First-principles data

DFT-LDA predicts that trigonal Sn₃Br₄I₂ (P3̄m1, No. 164) (under biaxial strain of +2% in the (0001) plane) (remark: doubtful: the result may have an error that comes from the set-up or the analysis) has a mean electron effective mass of 0.58 m_e. MACE-MPA-0 (machine-learned potential) gives rhombohedral Co₂RuAl₄ (R3m, No. 160) a shear modulus (Hill average) of 60.93 GPa, a Young's modulus (Hill average) of 159.1 GPa, an elastic constant C11 of 206.8 GPa, an elastic constant C12 of 98.69 GPa, an elastic constant C13 of 80.46 GPa and an elastic constant C33 of 302.7 GPa. OFR2 predicts that monoclinic PbGe₄O₉ (C2, No. 5) (+3.6% [100] uniaxial strain, lateral dimensions fixed) has a theoretical band gap of 3.59 eV. GGA-PBEsol predicts that orthorhombic WMoRuNi (Pmm2, No. 25) (+0.8% uniaxial deformation along [010]) has a volume of 13.8 Å³/atom. PET-MAD-S 1.6 (machine-learned potential) predicts that monoclinic Al₃GaN₃P (Cm, No. 8) has a formation energy of -0.98 eV/atom. r2SCAN meta-GGA predicts that orthorhombic Cu₂Ag₃Sn (Cmmm, No. 65) has a volume of 16.3 Å³/atom. HSE06 hybrid DFT gives Na2Zn2GeSn (P-6m2) a formation energy of -0.06 eV/atom. rMS-RPBEl predicts that rhombohedral Ti₈SiC₃ (R3̄m, No. 166) has a formation energy of -0.44 eV/atom. r2SCAN meta-GGA gives orthorhombic Hf₅ZrZn₂O₂ (Amm2, No. 38) (at 4 gigapascals) a density of states within about 0.2 eV of the Fermi level of 0.545 states/eV per atom. r2SCAN meta-GGA predicts that cubic CrAg₃ (Pm3̄m, No. 221) has a volume of 17.2 Å³/atom. HSE06 hybrid DFT predicts that tetragonal ZrTiO₄ (I4₁md, No. 109) has a theoretical band gap of 3.93 eV. Experiment gives ZrTiO4 (alloy, Pbcn) a band gap of 3.65 eV (diffuse reflectance at room temperature). SCAN+rVV10 gives MgCu2SiSSe3 (Cm) (+0.8% biaxial strain in the (001) plane) a mean electron effective mass of 0.18 m_e. r2SCAN+SOC gives tetragonal Hf₅Te₄ (I4/m, No. 87) (remark: doubtful: it includes the strain energy of another functional's geometry) a formation energy of -0.71 eV/atom. r2SCAN+D3(BJ) gives tetragonal Bi₄Ge₃O₁₂ (I4/mmm, No. 139) a lattice constant a of 3.698 Å, a lattice constant c of 32.88 Å, a density of 9.200 g/cm³, a mean distance to the nearest neighbour of 1.996 Å, a shortest distance from O to its first shell of neighbours of 1.743 Å and a longest distance from O to its first shell of neighbours of 2.267 Å. In the lab, Bi4Ge3O12 (cubic, I-43d) shows a density of 7.13 g/cm³. CAM-B3LYP predicts that rhombohedral SrB₂PbO₆ (R3̄, No. 148) has a theoretical smallest direct gap of 7.374 eV. sX-LDA gives trigonal Sn₂Pt₃S₅Se₅ (P3m1, No. 156) a theoretical band gap of 0.33 eV. evGW@r2SCAN predicts that monoclinic Au₂HgSiSSe₃ (Cm, No. 8) has a theoretical smallest direct gap of 1.247 eV. PET-OMAD-S (machine-learned potential) predicts that tetragonal Ti₂InSi (P4/mmm, No. 123) (remark: without LO-TO splitting) has a highest zone-center phonon frequency of 376 cm-1. r2SCAN+D3(BJ) gives rhombohedral WCl₆ (R3̄, No. 148) (remark: doubtful) a mean electron effective mass of 1.12 m_e. GGA-PBEsol predicts that monoclinic CoCu₅ (P2/m, No. 10) has a mean distance from the Co site to its 12 nearest neighbours of 2.503 Å. MS1 gives monoclinic Mg₂Pb₂Zn₃S₇ (Cm, No. 8) (remark: doubtful: it includes the strain energy of another functional's geometry) a formation energy of -0.83 eV/atom. BEEF-vdW gives monoclinic CaLaY₂Te₄ (P2/m, No. 10) (-0.8% uniaxial deformation along [001]) a volume of 31.6 Å³/atom. GGA-PBEsol predicts that tetragonal Cs₂KSnOF₅ (I4mm, No. 107) has a theoretical smallest direct gap of 2.936 eV. rVV10 gives Sn6H12N3OP (R3m) a volume of 16.3 Å³/atom.